Simulation summary

Task: estimate the vdW-DF2 result for BeSO4 (I-4).
Answer: lattice constant a 4.549 Å and cell length c 7.011 Å
When BeSO4 (I-4) is measured, a = 4.493, c = 6.894 Å (tetragonal).

Task: estimate the vdW-DF3-opt2 result for dolomite CaMg(CO3)2 (R-3).
Answer: lattice constant a 4.822 Å and cell length c 15.861 Å
As measured, it has a = 4.84, c = 15.95 Å (dolomite).

Task: estimate the DFT-LDA result for intermetallic MnPt (#123).
Answer: lattice constant a 2.713 Å and cell length c 3.662 Å
Measurements on MnPt (P4/mmm) find a = 2.726, c = 3.712 Å (diffraction).

Task: estimate the vdW-DF-cx result for spinel Co3S4.
Answer: lattice constant a 9.194 Å
Measurements on Co3S4 (Fd-3m) find a = 9.401 Å (linnaeite, spinel type, 298 K, X-ray diffraction).